DFT results

the B2NP (11-20) surface (space group #160) (7.3 Å thick layer) was studied in GGA-PBEsol, where its E_vac − E_CBM equals 4.9 eV.
Within GGA-PBEsol, the ordered CdS0.5Se0.25Te0.25 (010) surface (space group #8) (10.7 Å thick layer) is found to have an E_vac − E_CBM of 4.3 eV.
the ordered SnS0.5Te0.5 (11-20) surface (space group #166) (4.3 Å thick layer) was studied in HSE, where its E_vac − E_CBM equals 3.5 eV.
Within PBE0@PBE, the (110) facet of sphalerite (ZnS) (3.8 Å thick layer) is found to have an E_vac − E_CBM of 2.6 eV. When it is measured, the electron affinity is 3.8 eV ((110) face, photoemission ionisation energy minus band gap).
Within PBE+SOC, the zinc blende Sn0.5Ge0.5 (110) surface (4.3-Å-thick slab passivated with hydrogen) is found to have an E_vac − E_CBM of 3.3 eV.
the beta-Ga2O3 (100) surface (12.1 Å thick layer) was studied in WC, where its E_vac − E_CBM equals 5.2 eV. Experimentally, it has an electron affinity of 4 eV (single crystal, (100) face, photoemission spectroscopy).
The (100) surface of CdHgTe2 (space group Pmn21) (4.6 Å film) was studied in HSEsol, where its E_vac − E_CBM equals 3.3 eV.
Within r²SCAN, the ordered In0.5Ga0.5As0.5Sb0.5 (11-20) surface (space group #156) (6.4 Å thick layer) is found to have an E_vac − E_CBM of 4.5 eV.
Within DFT-LDA, the YNbO4 (001) surface (space group #13) (10.6 Å thick layer) is found to have an E_vac − E_CBM of 4.1 eV.
Within HSE06@PBE, a sheet of SnZnSe2 (space group R3m) (2 layers) (remark: doubtful) is found to have an E_vac − E_CBM of 3.8 eV.
Within HSE06@PBE, a two-dimensional structure of 2H-WTe2 (space group #194) (2-layer stack) is found to have an E_vac − E_CBM of 3.3 eV.
the hexagonal Na3Sb (0001) surface (space group #194) (19.1 Å thick layer) was studied in SCAN, where its E_vac − E_CBM equals 1.9 eV. Experimentally, Na3Sb (P63/mmc) has an electron affinity of 2.1 eV.
Within HSE06@PBE, the (11-20) surface of InAlPAs (space group R3m) (6.1 Å film) is found to have an E_vac − E_CBM of 4.6 eV.
Within PBE+D3, the ordered Ge0.5Si0.5O2 (110) surface (space group #20) (10.2 Å thick layer) (remark: doubtful: a label or description may not fit the structure that was computed) is found to have an E_vac − E_CBM of 4.5 eV.
Within HSE06+D3(BJ), the (11-20) surface of Ga3AlAs4 (space group P3m1) (4.0 Å film) is found to have an E_vac − E_CBM of 3.5 eV.
Within GGA-PBE, the AlN (110) surface (space group #216) (9.3 Å thick layer) is found to have an E_vac − E_CBM of 2.9 eV. Experiment gives AlN (wurtzite, P63mc) an electron affinity of 1.9 eV (298 K).